Calculated properties

rVV10 predicts that VSTe (R3̄m, #166) has a bulk modulus of 31 GPa.
PBEsol predicts that MoPt (P4/mmm, #123) has a lowest optical phonon at the zone centre (negative if imaginary) of 136.8 cm⁻¹.
PBEsol predicts that Cd₆SSe₂Te₃ (Pm, #6) has a bulk modulus of 47 GPa.
HSE06 predicts that In₂AlN₃ (P3m1, #156) (-2% (0001) biaxial strain) has a calculated band gap of 1.33 eV.
PET-MAD-S 1.6+D3(BJ) (machine-learned potential) predicts that AgCuHgGeSe₄ (I4̄, #82) has an elastic constant C44 of 21.74 GPa, a Poisson's ratio (Hill average) of 0.371, a longitudinal speed of sound in a polycrystal of 3.454 km/s, a transverse speed of sound in a polycrystal of 1.566 km/s and an elastic Debye temperature of 181.2 K.
r²SCAN gives TiRhCuAl (F4̄3m, #216) a density of states within about 0.2 eV of the Fermi level of 0.752 states/eV per atom and a mean Fermi velocity of 3.076 10⁵ m/s.
SCAN+rVV10 predicts that Pd₅Si (R32, #155) has a formation energy of -0.28 eV per atom.
HSE06 gives Mg2STe (P3m1) (+1.5% biaxial strain in the (0001) plane) a volume of 28.2 Å³ per atom.
PBE0 gives ordered Sn₀.₂Si₀.₈ (Imm2, #44) a calculated smallest direct gap of 1.654 eV.
MS1 gives Zr₂Co (I4/mcm, #140) a volume of 18.3 Å³ per atom. Experimentally, it has a volume of 18.62 Å³/atom (diffraction).
RS-DDH predicts that HfSiO₄ (I4₁/amd, #141) has a calculated smallest direct gap of 8.506 eV.
HSE06 predicts that Ca2ZnO3 (Immm) has a volume of 12.9 Å³ per atom.
HSE06 predicts that CoAu₂CuSn₂ (Immm, #71) (+0.75% [100] uniaxial strain) (remark: not the ground state) has a calculated band gap of 0.00 eV.
PET-OMAD-S (machine-learned potential) gives PtAu (P3̄m1, #164) a volume of 16.0 Å³ per atom.
r²SCAN predicts that PtTe (P6₃/mmc, #194) has a lowest optical phonon at the zone centre (negative if imaginary) of 33.88 cm⁻¹.
HSE06 gives cubic CdSe (F4̄3m, #216) a lattice constant a of 6.144 Å, a density of 5.482 g/cm³, a mean distance to the nearest neighbour of 2.660 Å, a shortest distance from Cd to its first shell of neighbours of 2.660 Å and a longest distance from Cd to its first shell of neighbours of 2.660 Å. Experiment gives it a = 6.05 Å (β (cubic)) and a density of 5.66 g/cm³ (zinc blende).
HSE06 gives fergusonite YNbO4 (C2/c) a calculated band gap of 5.24 eV. When it is measured, the optical gap is 4.4 eV (luminescence excitation spectrum).
PET-OMat-S (machine-learned potential) predicts that Ca₄Pd (Pm3̄m, #221) has a shear modulus (Hill average) of 14.43 GPa, a Young's modulus (Hill average) of 36.33 GPa, an elastic constant C11 of 54.46 GPa, an elastic constant C12 of 10.41 GPa, an elastic constant C44 of 10.80 GPa and a Poisson's ratio (Hill average) of 0.259.
r²SCAN predicts that BaMgO₂ (P3₁21, #152) has a static dielectric constant of 12.2.
PBEsol gives La₂FeAlO₆ (I4/m, #87) (-1.5% (001) biaxial strain) (remark: not the ground state) a volume of 11.2 Å³ per atom.
MACE-MPA-0 (machine-learned potential) gives BaSrSb2As2 (Pm) a bulk modulus of 33 GPa.
PBEsol predicts that FeB-type TiSi (applied [100]–[010] shear of +3.38%) has a calculated band gap of 0.00 eV. Measurements on unstrained TiSi (Pnma) find a band gap of 0 eV (metallic, no gap).
OFR2 gives Y₂CuGa (Fm3̄m, #225) a volume of 21.4 Å³ per atom.
HSE12 gives L12 TaIr₃ (under 2 GPa) a density of states within about 0.2 eV of the Fermi level of 0.190 states/eV per atom and a mean Fermi velocity of 9.095 10⁵ m/s.